DFT results

1. diamond-cubic Ge [Fd-3m], at 1.5 GPa: BLYP V/N 25.2 A^3/atom; vs expt.: Ge (Fd-3m) at ambient pressure: volume 22.63 Å³/atom (diffraction)
2. BiAlPAs [P3m1]: MACE-MPA-0 (machine-learned potential) V/N 26.9 A^3/atom
3. Sn2ZrTiO6 [P4mm]: MACE-MPA-0 (machine-learned potential) V/N 15.1 A^3/atom
4. ordered WSe1.5S0.5, 2D sheet: PBEsol (remark: doubtful) electron effective mass m* 0.45 m_0
5. ordered Mo0.5W0.5O3 [P4mm], +2.25% (001) biaxial strain: PBEsol V/N 14.3 A^3/atom
6. ZrSnSe3Te, 2D sheet, biaxial in-plane strain ε = +1.5%: PBEsol (remark: without LO-TO splitting) ω_max(Γ) 242 cm^-1
7. hcp La [P63/mmc], +2% (0001) biaxial strain: PBE ⟨v_F⟩ 3.236 10⁵ m/s, mean biaxial stress (tension positive) 0.917 GPa
8. CuPt-ordered InP0.5As0.5 [R3m]: PBE0 calculated band gap 1.25 eV
9. Ba2OS [R-3m], -1% biaxial strain in the (0001) plane: PBEsol lattice strain Δd/d_0 of the (0001) planes 0.877 %
10. Nb2TiVO8 [C2/m]: PBEsol density of states within about 0.4 eV of the Fermi energy 0.469 states/eV per atom, spin polarisation of the electronic states near the Fermi level 52.84 %, highest spin moment of any atom 1.649 μ_B
11. TaVO5 [Cmmm], lattice parameters set to TaNbO5 values: PBEsol density of states within about 0.4 eV of the Fermi energy 0.210 states/eV per atom
12. Sn4SSe2Te [Pm]: rev-vdW-DF2 harmonic mean of the directional hole effective masses 0.497 m_0
13. α-GeTe [R3m]: SevenNet-l3i5 (machine-learned potential) (remark: without LO-TO splitting) ω_max(Γ) 138 cm^-1; vs expt.: highest zone-centre phonon 123 cm⁻¹ (rhombohedral, A1 mode, Raman)
14. vacancy-ordered double perovskite Cs2GeCl6 [Fm-3m], lattice parameters set to Cs2SnCl6 values: r2SCAN electron effective mass m* 0.73 m_0
15. ordered Sn0.625Ge0.375 [P-43m], +2.4% equibiaxial strain in (001), other strain components zero: PBEsol mean distance to the closest neighbouring atom 2.724 Å, d_min(Sn–first shell) 2.710 Å, longest Sn–X distance (X = first-shell neighbor) 2.821 Å
16. WSeTe, 2D sheet: r2SCAN (remark: doubtful) IP 4.71 eV